Relaxed structures from a DFT study of Ir on Ta's site in SrBi2Ta2O9 (Cmc21)

They can include metastable forms and reference structures, such as a clean host or a free molecule. Learned potentials proposed many of the starting structures, and made any amorphous part.

A periodic cell (Bi16IrO72Sr8Ta15, charge +1, net moment 3 μB), relaxed in HSE06 with forces of up to 0.26 eV/Å left:
112
Lattice="0 0 -11.1166 0 11.1055 -5.5583 12.5713 -2.7764 0" pbc="T T T"
O 10.507 8.378 -15.495
O 1.694 8.358 -15.426
O 6.254 8.479 -15.119
O 8.66 4.522 -14.138
O 0.017 6.692 -14.095
O 3.922 7.313 -14.133
Ta 10.5 4.171 -14.018
Sr 12.562 6.945 -14.016
Ta 2.082 6.959 -14.013
Bi 5.023 3.983 -13.473
Bi 7.533 6.755 -13.458
Bi 5.022 9.54 -13.465
O 10.508 2.709 -12.724
O 2.104 5.496 -12.705
O 10.893 5.504 -12.652
O 1.693 8.301 -12.658
O 10.495 8.269 -12.736
O 1.683 2.743 -12.647
O 6.243 2.617 -12.344
O 6.314 5.403 -12.337
O 6.255 8.19 -12.343
O 3.917 3.762 -11.355
O 3.916 9.331 -11.356
O 8.655 1.013 -11.345
O 0.022 4.376 -11.275
O 8.658 6.546 -11.345
O 0.014 9.96 -11.328
Sr 12.567 -1.403 -11.238
Ta 10.486 1.373 -11.236
Ta 2.086 4.155 -11.239
Sr 0.004 6.92 -11.227
Ta 10.493 6.929 -11.242
Ta 2.076 9.715 -11.243
Bi 5.044 1.581 -10.755
Bi 7.508 -1.2 -10.713
Bi 7.531 4.364 -10.672
Bi 5.022 7.15 -10.69
O 10.886 0.013 -9.865
O 2.122 0.065 -9.899
O 10.498 2.822 -9.941
O 2.11 5.592 -9.93
O 10.904 5.586 -9.877
O 1.703 8.373 -9.883
O 10.485 8.375 -9.948
O 1.709 2.765 -9.837
O 6.298 0.151 -9.572
O 6.22 2.906 -9.554
O 6.261 8.474 -9.562
O 6.3 5.694 -9.545
O 8.66 4.551 -8.573
O 3.923 7.341 -8.563
Ta 10.439 -1.37 -8.464
O 8.632 -1.037 -8.541
O 0.063 1.116 -8.52
Ir 1.996 1.389 -8.481
Sr 12.569 1.405 -8.459
O 3.789 1.704 -8.524
Ta 10.496 4.183 -8.46
O 0.019 6.713 -8.532
Ta 2.084 6.957 -8.456
Sr 0.004 9.736 -8.449
Bi 7.508 1.223 -7.917
Bi 5.038 4.032 -7.893
Bi 7.543 6.77 -7.91
Bi 5.014 9.518 -7.916
O 2.122 -0.01 -7.191
O 10.5 2.721 -7.175
O 2.107 5.496 -7.171
O 10.487 8.273 -7.168
O 10.894 -0.05 -7.103
O 1.688 2.696 -7.137
O 10.896 5.518 -7.089
O 1.703 8.306 -7.078
O 6.301 -0.132 -6.785
O 6.234 2.635 -6.8
O 6.308 5.422 -6.79
O 6.268 8.209 -6.779
O 8.657 1.014 -5.8
O 3.916 3.774 -5.808
O 0.025 4.381 -5.784
O 8.656 6.564 -5.786
O 3.92 9.338 -5.788
Sr 12.568 -1.403 -5.68
Ta 10.49 1.373 -5.689
Ta 2.081 4.162 -5.677
Sr 0.001 6.923 -5.674
Ta 10.493 6.93 -5.68
Ta 2.081 9.714 -5.673
O 0.014 9.961 -5.74
Bi 7.535 -1.183 -5.133
Bi 5.017 1.589 -5.129
Bi 7.551 4.365 -5.104
Bi 5.02 7.144 -5.115
O 2.095 0.05 -4.385
O 10.508 2.813 -4.391
O 2.111 5.584 -4.384
O 10.893 0.028 -4.323
O 1.689 2.8 -4.329
O 10.891 5.577 -4.316
O 6.311 0.15 -4
O 6.26 2.922 -3.998
O 6.31 5.699 -3.998
O 8.654 -0.999 -3.01
O 0.003 1.15 -2.974
O 3.918 1.781 -3.008
Ta 10.492 -1.375 -2.902
Ta 2.081 1.406 -2.9
Sr 12.568 1.395 -2.893
Bi 7.544 1.192 -2.37
O 2.097 -0.039 -1.589
O 10.892 -0.04 -1.53
O 6.294 -0.121 -1.215

A periodic cell (Bi16IrO72Sr8Ta15, net moment 2 μB), relaxed in HSE06 with forces of up to 0.17 eV/Å left:
112
Lattice="0 0 -11.1166 0 11.1055 -5.5583 12.5713 -2.7764 0" pbc="T T T"
O 10.507 8.391 -15.509
O 1.684 8.337 -15.437
O 6.248 8.481 -15.121
O 8.66 4.542 -14.139
O 0.001 6.684 -14.096
O 3.924 7.315 -14.136
Ta 10.504 4.173 -14.019
Ta 2.082 6.932 -14.028
Sr 0.021 9.718 -14.012
Bi 5.016 3.977 -13.461
Bi 7.535 6.752 -13.453
Bi 5.014 9.531 -13.453
O 10.492 8.263 -12.75
O 10.483 2.701 -12.74
O 2.102 5.486 -12.72
O 1.69 8.277 -12.658
O 1.681 2.738 -12.647
O 10.894 5.501 -12.649
O 6.237 2.615 -12.336
O 6.315 5.399 -12.339
O 6.255 8.186 -12.342
O 3.923 3.766 -11.357
O 8.659 6.543 -11.352
O 3.928 9.318 -11.353
O 8.66 0.999 -11.347
O 0.009 4.397 -11.298
Ta 2.083 9.738 -11.284
O -0.001 9.953 -11.323
Sr 0.02 1.376 -11.231
Ta 10.494 1.376 -11.24
Ta 2.08 4.142 -11.223
Sr 0.023 6.932 -11.225
Ta 10.499 6.93 -11.242
Bi 7.503 -1.196 -10.707
Bi 5.031 1.586 -10.729
Bi 7.527 4.365 -10.668
Bi 5.013 7.155 -10.683
O 10.483 2.83 -9.956
O 10.476 8.384 -9.96
O 2.117 0.018 -9.91
O 10.901 0.023 -9.864
O 1.703 2.812 -9.856
O 2.107 5.615 -9.944
O 10.895 5.59 -9.874
O 1.695 8.379 -9.882
O 6.298 0.155 -9.569
O 6.262 8.474 -9.561
O 6.214 2.911 -9.548
O 6.302 5.698 -9.546
O 8.658 4.552 -8.572
O 3.932 7.341 -8.565
Ta 10.455 -1.367 -8.464
O 8.644 -1.024 -8.547
O 0.066 1.123 -8.52
Ir 1.999 1.398 -8.489
O 3.787 1.709 -8.527
Ta 10.499 4.18 -8.461
O 0.006 6.705 -8.54
Ta 2.082 6.979 -8.467
Sr 0.024 9.733 -8.457
Sr 0.018 4.178 -8.45
Bi 7.516 1.216 -7.907
Bi 5.031 4.025 -7.88
Bi 7.542 6.762 -7.906
Bi 5.007 9.509 -7.904
O 10.485 2.71 -7.188
O 2.1 5.526 -7.163
O 10.48 8.262 -7.183
O 10.903 -0.054 -7.099
O 2.106 -0.041 -7.142
O 1.674 2.751 -7.094
O 10.897 5.509 -7.088
O 1.692 8.313 -7.092
O 6.303 -0.137 -6.783
O 6.233 2.63 -6.794
O 6.311 5.414 -6.787
O 6.267 8.2 -6.779
O 8.658 1.002 -5.808
O 3.93 3.786 -5.797
O 0.001 4.403 -5.766
O 8.661 6.56 -5.79
O 3.925 9.328 -5.797
Sr 0.028 1.373 -5.688
Ta 10.497 1.376 -5.686
Ta 2.076 4.126 -5.716
Sr 0.024 6.924 -5.679
Ta 10.503 6.93 -5.681
Ta 2.085 9.727 -5.655
O 0.007 9.963 -5.749
Bi 7.538 -1.187 -5.127
Bi 5.019 1.591 -5.115
Bi 7.552 4.368 -5.098
Bi 5.013 7.143 -5.112
O 2.092 0.039 -4.362
O 10.478 2.827 -4.403
O 2.093 5.578 -4.387
O 10.894 0.034 -4.319
O 1.689 2.807 -4.312
O 10.897 5.586 -4.314
O 6.316 0.152 -4.001
O 6.264 2.923 -3.994
O 6.311 5.703 -3.999
O 8.658 -0.993 -3.012
O 0 1.146 -2.978
O 3.924 1.779 -3.005
Ta 10.5 -1.375 -2.903
Ta 2.082 1.399 -2.904
Sr 0.017 4.169 -2.896
Bi 7.538 1.189 -2.353
O 2.095 -0.037 -1.587
O 10.897 -0.048 -1.527
O 6.295 -0.133 -1.215

A periodic cell (Bi16IrO72Sr8Ta15, charge -1, net moment 1 μB), relaxed in HSE06 with forces of up to 0.10 eV/Å left:
112
Lattice="0 0 -11.1166 0 11.1055 -5.5583 12.5713 -2.7764 0" pbc="T T T"
O 10.466 8.4 -15.53
O 1.684 8.339 -15.441
O 6.252 8.469 -15.129
O 12.569 3.912 -14.091
O 8.661 4.553 -14.126
O 3.925 7.32 -14.126
Ta 10.501 4.178 -14.021
Ta 2.089 6.93 -14.035
Sr 0.032 9.726 -14.017
Bi 7.544 6.734 -13.456
Bi 5.02 9.519 -13.462
Bi 5.015 3.948 -13.448
O 10.461 8.254 -12.76
O 10.48 2.699 -12.748
O 2.099 5.5 -12.708
O 1.685 8.29 -12.662
O 1.678 2.743 -12.65
O 10.902 5.502 -12.647
O 6.249 2.632 -12.33
O 6.311 5.399 -12.337
O 6.259 8.179 -12.347
O 8.663 6.535 -11.358
O 3.927 9.329 -11.357
O 8.66 1 -11.336
O 3.916 3.768 -11.338
O 0.006 4.406 -11.306
O 12.569 7.195 -11.338
Ta 2.087 9.745 -11.3
Sr 0.029 1.375 -11.215
Ta 10.496 1.379 -11.241
Ta 2.073 4.146 -11.221
Sr 0.028 6.937 -11.231
Ta 10.497 6.932 -11.247
Bi 7.518 -1.191 -10.694
Bi 7.499 4.331 -10.683
Bi 5.021 7.146 -10.684
Bi 4.916 1.568 -10.583
O 10.479 2.839 -9.968
O 10.479 8.392 -9.973
O 2.162 0.007 -9.929
O 10.91 0.039 -9.866
O 1.698 2.812 -9.864
O 2.098 5.609 -9.934
O 10.901 5.597 -9.872
O 1.69 8.382 -9.889
O 6.304 5.696 -9.567
O 6.264 8.473 -9.566
O 6.285 0.134 -9.548
O 6.207 2.908 -9.537
O 8.662 -0.984 -8.558
O 3.889 1.808 -8.557
O 8.66 4.547 -8.569
O 3.928 7.337 -8.576
Ta 10.489 -1.371 -8.464
O 0.001 1.121 -8.517
Ir 2 1.406 -8.495
Ta 10.5 4.182 -8.465
O 0.003 6.697 -8.547
Ta 2.081 6.988 -8.468
Sr 0.027 9.737 -8.461
Sr 0.028 4.176 -8.441
Bi 7.528 1.193 -7.9
Bi 4.962 3.935 -7.882
Bi 7.536 6.721 -7.908
Bi 5.02 9.514 -7.895
O 10.482 2.707 -7.195
O 10.483 8.254 -7.197
O 2.119 -0.027 -7.149
O 10.892 -0.045 -7.087
O 1.697 2.798 -7.079
O 2.101 5.549 -7.145
O 10.905 5.505 -7.09
O 1.68 8.319 -7.104
O 6.309 -0.149 -6.779
O 6.239 2.623 -6.775
O 6.309 5.399 -6.773
O 6.258 8.171 -6.783
O 8.656 1.007 -5.802
O 12.563 1.644 -5.752
O 3.938 3.797 -5.757
O 8.668 6.539 -5.798
O 3.931 9.319 -5.814
Sr 0.045 1.385 -5.711
Ta 10.498 1.381 -5.684
Ta 2.081 4.121 -5.723
Sr 0.031 6.929 -5.678
Ta 10.503 6.933 -5.684
Ta 2.094 9.735 -5.651
O 0.002 9.97 -5.742
Bi 7.548 -1.19 -5.113
Bi 5.02 1.576 -5.123
Bi 7.533 4.354 -5.13
Bi 5.029 7.121 -5.133
O 2.089 0.043 -4.366
O 10.468 2.843 -4.407
O 2.085 5.586 -4.371
O 10.899 0.043 -4.315
O 1.682 2.812 -4.307
O 10.9 5.596 -4.31
O 6.317 0.154 -4.004
O 6.256 2.912 -3.998
O 6.318 5.696 -4.004
O 8.667 -1.004 -3.026
O 0 1.145 -2.984
O 3.921 1.771 -3.008
Ta 10.504 -1.375 -2.907
Ta 2.078 1.4 -2.909
Sr 0.02 4.177 -2.9
Bi 7.521 1.213 -2.326
O 2.086 -0.034 -1.592
O 10.9 -0.053 -1.524
O 6.328 -0.175 -1.234

A periodic cell (Bi16IrO72Sr8Ta15, charge -2), relaxed in HSE06:
112
Lattice="0 0 -11.1166 0 11.1055 -5.5583 12.5713 -2.7764 0" pbc="T T T"
O 10.435 8.404 -15.54
O 1.677 8.347 -15.44
O 6.254 8.469 -15.127
O 12.567 3.912 -14.097
O 8.666 4.564 -14.126
O 3.924 7.327 -14.125
Ta 10.502 4.182 -14.024
Ta 2.089 6.929 -14.039
Sr 0.052 9.737 -14.01
Bi 7.547 6.733 -13.459
Bi 5.013 3.949 -13.442
Bi 5.013 9.52 -13.448
O 10.474 2.7 -12.758
O 10.408 8.243 -12.755
O 1.678 2.743 -12.652
O 2.094 5.503 -12.728
O 1.681 8.282 -12.657
O 10.908 5.502 -12.646
O 6.262 2.647 -12.343
O 6.313 5.402 -12.342
O 6.261 8.176 -12.345
O 3.933 3.8 -11.365
O 8.662 6.516 -11.351
O 8.661 1.004 -11.346
O 0.002 4.42 -11.317
O 12.557 7.192 -11.33
O 3.939 9.301 -11.345
Ta 2.096 9.755 -11.315
Sr 0.051 1.386 -11.188
Ta 10.501 1.381 -11.242
Ta 2.079 4.146 -11.219
Sr 0.033 6.944 -11.227
Ta 10.496 6.931 -11.247
Bi 7.529 -1.187 -10.677
Bi 7.498 4.329 -10.691
Bi 5.016 7.146 -10.684
Bi 4.872 1.569 -10.51
O 10.472 2.844 -9.975
O 10.477 8.393 -9.974
O 2.153 0.006 -9.937
O 10.902 0.052 -9.869
O 1.74 2.849 -9.882
O 2.098 5.628 -9.95
O 10.897 5.594 -9.865
O 1.675 8.378 -9.875
O 6.313 5.701 -9.577
O 6.263 8.473 -9.565
O 6.284 0.132 -9.544
O 6.223 2.912 -9.54
O 8.658 -0.957 -8.572
O 8.66 4.543 -8.561
O 3.928 7.338 -8.575
O 12.499 -1.669 -8.505
Ta 10.504 -1.383 -8.459
Ir 1.976 1.41 -8.498
O 3.978 1.812 -8.53
O 12.568 3.903 -8.544
Ta 10.501 4.178 -8.464
Ta 2.081 6.997 -8.477
Sr 0.03 9.736 -8.465
Sr 0.043 4.162 -8.443
Bi 7.533 1.18 -7.905
Bi 4.92 3.868 -7.9
Bi 7.525 6.704 -7.909
Bi 5.027 9.523 -7.891
O 10.474 2.699 -7.198
O 2.098 5.545 -7.153
O 10.481 8.249 -7.204
O 2.135 -0.059 -7.12
O 10.884 -0.047 -7.078
O 1.699 2.807 -7.071
O 10.911 5.499 -7.088
O 1.671 8.315 -7.102
O 6.315 -0.157 -6.775
O 6.247 2.624 -6.769
O 6.306 5.401 -6.761
O 6.252 8.166 -6.785
O 8.654 1.003 -5.793
O 12.558 1.651 -5.75
O 3.935 3.781 -5.75
O 8.674 6.531 -5.8
O 3.932 9.322 -5.815
Sr 0.061 1.383 -5.722
Ta 10.497 1.38 -5.684
Ta 2.076 4.119 -5.732
Sr 0.036 6.929 -5.678
Ta 10.504 6.936 -5.686
O 12.57 7.208 -5.745
Ta 2.094 9.741 -5.65
Bi 7.52 4.351 -5.154
Bi 7.549 -1.192 -5.105
Bi 5.022 1.575 -5.13
Bi 5.036 7.119 -5.14
O 2.087 0.042 -4.36
O 10.465 2.849 -4.412
O 2.085 5.599 -4.383
O 10.905 0.046 -4.312
O 1.673 2.816 -4.303
O 10.91 5.605 -4.308
O 6.315 0.15 -4.004
O 6.258 2.909 -4.013
O 6.327 5.702 -4.007
O 8.675 -1.007 -3.031
O 0.001 1.14 -2.988
O 3.919 1.772 -3.014
Ta 10.51 -1.376 -2.906
Ta 2.077 1.401 -2.912
Sr 0.024 4.181 -2.897
Bi 7.516 1.226 -2.317
O 2.087 -0.032 -1.594
O 10.908 -0.056 -1.522
O 6.341 -0.184 -1.242

A periodic cell (Bi16IrO72Sr8Ta15, charge +4), relaxed in DD-RSH-CAM with forces of up to 0.17 eV/Å left:
112
Lattice="0 0 -11.1166 0 11.1055 -5.5583 12.5713 -2.7764 0" pbc="T T T"
O 1.667 8.321 -15.453
O 10.567 8.373 -15.459
O 6.052 8.707 -15.054
O 8.668 4.532 -14.107
O 0.038 6.693 -14.102
Ta 10.501 4.16 -14.022
Ta 1.986 6.981 -13.972
Sr 12.536 6.953 -14.048
O 3.895 7.606 -14.008
Bi 5.002 4.021 -13.421
Bi 7.661 6.593 -13.379
Bi 5.128 9.17 -13.283
O 10.521 2.738 -12.701
O 1.678 2.755 -12.657
O 2.087 5.544 -12.703
O 10.925 5.525 -12.677
O 1.606 8.317 -12.655
O 10.619 8.314 -12.731
O 6.195 2.557 -12.388
O 6.408 5.279 -12.323
O 6.322 7.995 -12.22
O 3.874 9.47 -11.705
O 8.679 0.934 -11.374
O 3.907 3.795 -11.395
O 8.711 6.544 -11.357
Sr 12.568 -1.387 -11.28
O 12.569 1.59 -11.306
O 0.068 9.973 -11.31
Ta 10.507 1.376 -11.236
Ta 2.065 4.146 -11.218
Sr 12.567 4.119 -11.202
Ta 10.521 6.922 -11.242
Ta 1.995 9.712 -11.216
Bi 7.555 -1.028 -10.785
Bi 5.045 1.632 -10.844
Bi 7.56 4.293 -10.568
Bi 5.048 7.003 -10.469
O 10.876 0 -9.869
O 1.693 2.818 -9.866
O 10.504 2.801 -9.921
O 2.08 5.601 -9.93
O 10.926 5.585 -9.895
O 1.815 8.383 -9.903
O 10.533 8.354 -9.946
O 2.062 -0.012 -9.843
O 6.367 0.307 -9.741
O 6.164 2.923 -9.569
O 6.354 5.673 -9.504
O 6.227 8.481 -9.487
O 0.166 1.23 -8.649
O 3.598 1.73 -8.627
O 8.686 4.548 -8.551
O 0.04 6.755 -8.56
Ta 10.375 -1.343 -8.471
O 8.605 -1.042 -8.541
O 3.94 7.257 -8.511
Ir 1.949 1.388 -8.449
Sr 12.569 1.425 -8.446
Ta 10.515 4.187 -8.449
Ta 2.067 6.925 -8.417
Sr 0.008 9.726 -8.425
Bi 7.377 1.204 -7.982
Bi 5.003 4.056 -7.79
Bi 7.575 6.759 -7.764
Bi 4.966 9.476 -7.819
O 1.972 0.073 -7.173
O 6.087 -0.259 -7.059
O 10.926 -0.038 -7.128
O 1.653 2.683 -7.119
O 10.58 2.753 -7.147
O 2.069 5.507 -7.144
O 10.897 5.539 -7.098
O 1.703 8.313 -7.1
O 10.509 8.298 -7.147
O 6.12 2.545 -6.833
O 6.301 5.384 -6.747
O 6.216 8.161 -6.678
O 3.874 3.744 -5.862
O 8.667 1.004 -5.811
O 8.678 6.575 -5.798
O 3.887 9.333 -5.804
Ta 10.455 1.363 -5.697
Sr 12.549 4.144 -5.688
O 0.062 4.371 -5.734
Ta 10.518 6.937 -5.67
O 0.004 9.945 -5.741
Sr 12.557 -1.372 -5.631
Ta 2.039 4.181 -5.611
Ta 2.049 9.708 -5.648
Bi 4.936 1.624 -5.055
Bi 4.99 7.206 -5.079
Bi 7.563 -1.244 -4.962
Bi 7.506 4.381 -5.048
O 2.126 0.029 -4.365
O 10.52 2.804 -4.368
O 10.879 0.024 -4.336
O 1.711 2.801 -4.302
O 2.189 5.597 -4.345
O 10.886 5.568 -4.319
O 6.335 0.2 -4.055
O 6.206 2.964 -3.995
O 6.34 5.8 -3.999
O 8.656 -1.059 -3.083
O 12.568 -1.617 -2.991
O 3.91 1.779 -2.986
Ta 10.532 -1.382 -2.907
Ta 2.082 1.405 -2.873
Sr 12.552 1.376 -2.889
Bi 7.506 1.227 -2.437
O 2.051 -0.02 -1.561
O 10.876 -0.037 -1.557
O 6.331 -0.154 -1.299

A periodic cell (Bi16IrO72Sr8Ta15, charge +4, net moment 2 μB), relaxed in DD-RSH-CAM with forces of up to 0.16 eV/Å left:
112
Lattice="0 0 -11.1166 0 11.1055 -5.5583 12.5713 -2.7764 0" pbc="T T T"
O 10.509 8.359 -15.469
O 1.676 8.355 -15.438
O 6.061 8.695 -15.045
O 8.669 4.525 -14.097
O 0.049 6.7 -14.11
Sr 12.501 6.977 -14.051
Ta 10.502 4.164 -14.021
Ta 1.984 7.011 -13.965
O 3.891 7.614 -13.993
Bi 5.02 4.018 -13.42
Bi 7.665 6.597 -13.372
Bi 5.13 9.178 -13.286
O 10.55 2.738 -12.7
O 1.68 2.756 -12.662
O 10.925 5.522 -12.67
O 2.079 5.551 -12.688
O 10.548 8.296 -12.714
O 1.595 8.326 -12.649
O 6.212 2.568 -12.387
O 6.403 5.289 -12.319
O 6.324 8.003 -12.219
O 3.865 9.472 -11.709
O 8.675 0.948 -11.361
O 3.904 3.809 -11.395
O 0.011 4.344 -11.281
O 8.701 6.531 -11.339
O 0.077 10.001 -11.327
Sr 12.554 -1.386 -11.247
Ta 10.504 1.371 -11.234
Sr 12.549 4.107 -11.201
Ta 2.072 4.166 -11.236
Ta 10.506 6.921 -11.241
Ta 1.991 9.696 -11.193
Bi 7.581 -1.032 -10.766
Bi 5.046 1.606 -10.838
Bi 7.554 4.281 -10.57
Bi 5.058 6.997 -10.475
O 10.859 0.009 -9.877
O 2.067 0.066 -9.9
O 1.736 2.768 -9.859
O 10.512 2.804 -9.924
O 2.08 5.578 -9.915
O 10.937 5.583 -9.892
O 10.532 8.348 -9.942
O 1.804 8.377 -9.895
O 6.365 0.29 -9.731
O 6.181 2.908 -9.57
O 6.352 5.666 -9.503
O 6.231 8.477 -9.486
O 8.628 -1.016 -8.568
O 0.027 1.167 -8.611
O 8.686 4.541 -8.554
O 0.046 6.74 -8.555
Ta 10.41 -1.351 -8.462
Ir 1.899 1.394 -8.483
Sr 12.552 1.417 -8.457
O 3.772 1.715 -8.542
O 3.931 7.264 -8.519
Ta 10.514 4.189 -8.449
Ta 2.067 6.918 -8.405
Sr 12.561 6.955 -8.417
Bi 7.377 1.206 -7.988
Bi 4.988 4.031 -7.798
Bi 7.569 6.746 -7.773
Bi 4.985 9.492 -7.817
O 2.002 0.056 -7.256
O 1.696 2.677 -7.191
O 10.506 8.294 -7.151
O 6.082 -0.251 -7.056
O 10.898 -0.024 -7.111
O 10.58 2.753 -7.145
O 2.089 5.498 -7.14
O 10.9 5.535 -7.101
O 1.697 8.305 -7.089
O 6.14 2.561 -6.815
O 6.295 5.383 -6.74
O 6.214 8.155 -6.679
O 8.655 1.022 -5.788
O 3.881 3.749 -5.84
O 8.669 6.553 -5.804
O 3.88 9.345 -5.804
Sr 12.536 -1.356 -5.651
Ta 10.444 1.365 -5.695
Sr 12.53 4.151 -5.685
O 0.085 4.367 -5.747
Ta 10.505 6.938 -5.669
O 12.569 7.172 -5.739
Ta 2.045 9.719 -5.666
Ta 2.056 4.219 -5.588
Bi 4.941 1.627 -5.062
Bi 7.512 4.378 -5.068
Bi 5.005 7.201 -5.08
Bi 7.562 -1.243 -4.96
O 2.133 0.049 -4.406
O 10.539 2.805 -4.362
O 10.877 0.028 -4.335
O 1.712 2.794 -4.33
O 2.202 5.61 -4.329
O 10.879 5.565 -4.32
O 6.329 0.196 -4.048
O 6.212 2.956 -3.989
O 6.35 5.793 -3.995
O 8.658 -1.064 -3.088
O 12.566 -1.614 -3.002
O 3.904 1.776 -2.991
Ta 10.532 -1.383 -2.91
Ta 2.076 1.413 -2.88
Sr 12.534 1.377 -2.892
Bi 7.506 1.233 -2.438
O 2.045 -0.04 -1.599
O 10.873 -0.039 -1.555
O 6.34 -0.149 -1.291

A periodic cell (Bi16IrO72Sr8Ta15, charge +3, net moment 1 μB), relaxed in DD-RSH-CAM with forces of up to 0.12 eV/Å left:
112
Lattice="0 0 -11.1166 0 11.1055 -5.5583 12.5713 -2.7764 0" pbc="T T T"
O 10.54 8.348 -15.477
O 1.711 8.339 -15.429
O 6.222 8.508 -15.127
O 8.693 4.477 -14.159
O 3.913 7.296 -14.153
O 0.046 6.692 -14.079
Ta 10.522 4.155 -14.02
Sr 12.545 6.917 -14.036
Ta 2.069 6.96 -13.993
Bi 5.078 4.037 -13.507
Bi 7.518 6.787 -13.403
Bi 4.986 9.515 -13.383
O 1.685 2.734 -12.668
O 10.584 2.72 -12.701
O 2.153 5.472 -12.683
O 10.891 5.51 -12.671
O 1.708 8.288 -12.658
O 10.515 8.294 -12.724
O 6.226 2.596 -12.394
O 6.348 5.386 -12.339
O 6.224 8.171 -12.324
O 8.667 1.037 -11.38
O 3.886 9.388 -11.408
O 0.052 9.972 -11.402
Sr 12.548 -1.418 -11.261
O 3.909 3.548 -11.283
O 0.078 4.341 -11.266
O 8.683 6.587 -11.348
Ta 10.51 6.936 -11.262
Ta 10.467 1.355 -11.243
Ta 2.036 4.143 -11.244
Sr 12.55 4.12 -11.242
Ta 2.04 9.662 -11.178
Bi 7.428 -1.241 -10.762
Bi 5.13 1.787 -10.786
Bi 7.608 4.436 -10.612
Bi 5.03 7.128 -10.604
O 10.877 -0.008 -9.888
O 2.085 0.064 -9.91
O 10.55 2.792 -9.934
O 2.139 5.551 -9.923
O 10.938 5.58 -9.91
O 10.544 8.349 -9.932
O 1.702 8.354 -9.884
O 1.668 2.732 -9.838
O 6.235 0.216 -9.651
O 6.25 3.013 -9.567
O 6.215 8.531 -9.561
O 6.373 5.775 -9.539
O 8.608 -1.061 -8.567
O 3.786 1.757 -8.594
O 8.711 4.56 -8.595
O 0.049 6.714 -8.563
O 3.908 7.333 -8.567
Ta 10.389 -1.371 -8.482
O 0.051 1.103 -8.542
Ir 1.911 1.363 -8.499
Sr 12.548 1.401 -8.476
Ta 10.536 4.187 -8.474
Ta 2.075 6.911 -8.433
Sr 12.562 6.962 -8.432
Bi 4.973 9.515 -7.863
Bi 7.53 1.256 -7.785
Bi 5.075 4.08 -7.793
Bi 7.565 6.805 -7.834
O 2.118 0.025 -7.269
O 1.709 2.655 -7.188
O 10.569 2.753 -7.165
O 2.087 5.486 -7.161
O 10.884 -0.044 -7.137
O 10.916 5.528 -7.11
O 1.699 8.286 -7.083
O 10.525 8.291 -7.149
O 6.317 -0.157 -6.806
O 6.243 2.643 -6.775
O 6.339 5.441 -6.771
O 6.266 8.234 -6.759
O 8.675 1.092 -5.875
O 3.901 3.792 -5.843
O 0.042 4.332 -5.818
O 8.68 6.576 -5.79
O 3.9 9.33 -5.812
Sr 12.54 -1.402 -5.672
Ta 10.523 1.37 -5.709
Sr 12.568 4.138 -5.676
Ta 10.515 6.918 -5.678
Ta 2.066 9.689 -5.685
O 0.022 9.936 -5.737
Ta 2.068 4.164 -5.643
Bi 7.499 -1.214 -5.103
Bi 4.995 7.154 -5.051
Bi 4.996 1.598 -5.048
Bi 7.576 4.385 -5.037
O 2.056 0.034 -4.399
O 10.871 0.017 -4.353
O 1.694 2.775 -4.358
O 10.582 2.779 -4.38
O 2.084 5.548 -4.366
O 10.9 5.549 -4.333
O 6.353 0.205 -4.033
O 6.212 2.992 -3.99
O 6.314 5.711 -3.959
O 3.897 1.756 -3.05
O 8.672 -1.001 -3.015
O 0.002 1.174 -2.987
Ta 10.509 -1.382 -2.909
Ta 2.065 1.394 -2.896
Sr 12.558 1.379 -2.905
Bi 7.58 1.134 -2.375
O 2.069 -0.054 -1.603
O 10.898 -0.026 -1.549
O 6.321 -0.15 -1.265
